Calculated properties

[PBEsol+D3(BJ)] SrSi2 in P-3m1: theoretical band gap = 0.0 eV [experiment: SrSi2 (P4332): band gap 0.04 eV (polycrystal, electrical transport)]